First-principles data

| Formula | Space group | Case | lab value | Functional | Remark | Highest phonon wavenumber at q = 0 (without LO–TO splitting) [cm-1] |
|---|---|---|---|---|---|---|
| ZnAg2GeS2Te2 | Fmm2, no. 42 | - | - | r2SCAN | without LO-TO splitting | 311 |
| GaInSb2 | P-4m2, no. 115 | - | - | r2SCAN | without LO-TO splitting | 211 |
| B2 NiAl | Pm-3m | +1% uniaxial strain along [110] | - | LDA | without LO-TO splitting | 313 |
| 4H-germanium | P6_3/mmc, no. 194 | - | Ge (Fd-3m): highest zone-centre phonon 300 cm⁻¹ (at room temperature, by Raman spectroscopy, on intrinsic Ge) | PBEsol | without LO-TO splitting | 283 |